Simulation summary

CaCuO$_{2}$ in #123; LDA; density of states within about 0.4 eV of the Fermi energy 0.170 states/eV per atom
ZnSnSb$_{2}$ in #122; HSEsol; calculated bandgap 0.4 eV [experiment: band gap 0.4 eV (chalcopyrite)]
ZrSnO4 in P21/c; PBEsol; K$_{0}$ 227 GPa
Li$_{2}$HfO$_{3}$ (100) in #12, 4.7 Å thick; LDA; E$_{vac}$ − E$_{CBM}$ 2.0 eV
In$_{3}$Ga$_{3}$Se$_{5}$Te in #8; MACE-MPA-0+D3(BJ) (machine-learned potential); wavenumber of the lowest-lying optical phonon at the Brillouin zone centre (negative if imaginary) 45.06 cm-1
L10 NiPt (110), 9.6 Å thick; LDA (VWN) (remark: doubtful: it includes the strain energy of another functional's geometry); surface energy per unit area 2.6 J/m²
WSiC2 in P63mc; PBEsol; E$_{f}$ 0.3 eV/atom
ScAlN2 in P3m1, C substituting for N (next to 3 Al and 1 Sc), 1 in 18; LDA; maximum local spin moment 0.493 μ_B
Ge3Si in R3m, Bi substituting for Ge (next to 4 Ge), 1 in 21; PBEsol (remark: doubtful: it includes the strain energy of another functional's geometry); substitutional energy 1.3 eV
MgHgSeTe (11$\bar{2}$0) in #156, 4.4 Å thick; revTPSS (remark: doubtful: it includes the strain energy of another functional's geometry); surface energy per unit area 0.2 J/m²
NbMo$_{2}$WSe$_{8}$ in #25; PET-OMAD-S (machine-learned potential) (remark: doubtful: it includes the strain energy of another functional's geometry); NbMo$_{3}$Se$_{8}$–NbW$_{3}$Se$_{8}$ mixing energy (Pmm2 endmembers as reference) -0.217 meV per atom
Ga$_{2}$Al$_{2}$PN$_{3}$ in #121; PET-OMat-S (machine-learned potential); shear modulus (VRH average) 82.34 GPa; E$_{VRH}$ 205.9 GPa; largest normal-mode wavenumber at the simulation cell's Brillouin-zone center 630.8 cm-1; GaAlP$_{2}$–GaAlN$_{2}$ mixing energy (P$\bar{4}$m2 endmembers as reference) 205.6 meV per atom
ScAuGe in F-43m, (110) surface, 8.9 Å film; PBE; work function Φ 4.0 eV
PbAs$_{2}$Se$_{2}$Te$_{2}$ in #166; HSEsol; calculated bandgap 0.5 eV
CdZrCSe in #156, substitutional Ta impurity at the Zr site, substitution level 1/9; PBE; lattice constant a 4.020 Å; unit-cell parameter c 6.613 Å; avg. dopant–NN distance 1.884 Å; change in average atomic volume -0.706 %
MnAl$_{12}$ in #204; PBEsol; density of states within about 0.4 eV of the Fermi energy 0.294 states/eV per atom
HfO$_{2}$ in #137, neutral Hf vacancy, supercell size: 24 atoms; PBE0@PBE; calculated largest energy gap near the Fermi level 3.617 eV; calculated gap between the highest occupied and lowest unoccupied levels 2.091 eV; maximum local spin moment 0.403 μ_B [experiment: undoped HfO2 (phase not stated): band gap 5.93 eV]
Si$_{3}$C in #160; GFN1-xTB (tight binding); density of states within about 0.4 eV of the Fermi energy 0.116 states/eV per atom
Ca$_{2}$SrMgSi$_{2}$ in #14, substitutional La impurity at the Ca site (8-fold site), substitution level 1/8; PBEsol0 (remark: doubtful); total magnetization of the cell 0.000 μ_B; maximum local spin moment 0.003 μ_B
Ge$_{11}$Si$_{3}$ in #1, substitutional In impurity at the Ge site (site 6 of 11), substitution level 1/22; r²SCAN; lattice constant a 3.966 Å; b 6.919 Å; unit-cell parameter c 12.05 Å; mean distance between the dopant and its 4 nearest neighbours 2.590 Å; change in average atomic volume 1.632 %
MnNiP (010) in #62, 6.9 Å thick; LDA; net magnetic moment μ 1.1 μB per atom
δ-HfN; optB88-vdW; volume per atom 12 Å³ per atom [experiment: volume 11.53 Å³/atom (diffraction)]
SrI$_{2}$ (100) in #62, 18.9 Å thick; HSE06@PBE; ionization potential 6.9 eV
HfTaNb4N6 in Pm, O substituting for N (next to 1 Hf, 3 Nb and 2 Ta), 1 in 12; MACE-MPA-0 (machine-learned potential); substitutional energy -0.7 eV
GdPd$_{2}$P$_{2}$ (100) in #139, 4.1 Å thick; r²SCAN; work function Φ 4.0 eV
In$_{2}$AlGaS$_{6}$ in #146, neutral antisite Ga on the In sublattice (site 2 of 2), supercell size: 30 atoms; PBE; average outward movement of the atoms coordinating the defect site -0.103 Å; maximum change in position of a host atom 0.127 Å
Bi$_{4}$Sb$_{2}$Te$_{9}$ in #12; HSE06@PBE; calculated minimum vertical band gap 0.379 eV
Ti$_{2}$SnO$_{6}$ in #21; r²SCAN; volume per atom 21 Å³ per atom
Co$_{2}$GeSi in #4; SevenNet-l3i5 (machine-learned potential); volume per atom 12 Å³ per atom
CrO$_{2}$, (001)-oriented film, slab thickness of about 7 Å; PBEsol; work function Φ 6.0 eV
Zr$_{3}$C$_{2}$N (10$\bar{1}$0) in #182, 9.7 Å thick; r2SCAN+SOC (remark: doubtful: it includes the strain energy of another functional's geometry); surface energy per unit area 2.8 J/m²
MgHgSe$_{2}$ in #115, substitutional S impurity at the Se site, substitution level 1/16; PBE+D3(BJ); substitutional energy -0.3 eV